First-principles data

Cd4SSe2Te in Pmm2, at 2 GPa; Stillinger-Weber (force field); volume: 27.4 Å³/atom
Ga8Se5S3 in P3m1, at 1 GPa; r2SCAN+D3(BJ); volume: 22.7 Å³/atom
La4IrO7 in C2/m, at 2 GPa; vdW-DF-cx; volume: 15.0 Å³/atom
TaNiGa in P-62m, -2% biaxial strain in the (0001) plane; DFT-PBEsol; volume: 13.7 Å³/atom
NaTaI6 in C2/m, +1% biaxial strain in the (010) plane; r2SCAN+D3(BJ); volume: 39.5 Å³/atom
SiW2AlC2 in P63/mmc; TM; volume: 11.3 Å³/atom
MgAg2SiO4 in I-4; SCAN; volume: 12.9 Å³/atom
BaSbAsO6 in P312; MACE-MPA-0 (machine-learned potential); volume: 15.2 Å³/atom
C6H10N4O in P-1; r2SCAN+D3(BJ); volume: 9.9 Å³/atom; vs expt.: volume = 10.34 Å³/atom (123 K, diffraction)
HgBeGe2P4 in C2; DFT-HSE06; volume: 19.7 Å³/atom
Ni5MgBaP2 in P4/mmm, +1% uniaxial strain along [110]; PET-MAD-S 1.6 (machine-learned potential); volume: 15.6 Å³/atom
HgCd3Se4 in Pm, -3.6% biaxial strain in the (100) plane; DFT-PBEsol; volume: 27.2 Å³/atom